Computed values

compound & space group & case & method & result & measured \\
\hline
hexagonal molybdenum monophosphide & - & at a pressure of 2.5 GPa & PET-MAD-S 1.6 (machine-learned potential) & atomic volume 14.2 Å³ per atom & MoP (P-6m2) at ambient pressure: volume = 14.35 Å³/atom (diffraction) \\
rutile SnO2 & P42/mnm & - & HSE06 & calculated lowest direct bandgap 2.713 eV & band gap = 3.7 eV (rutile) \\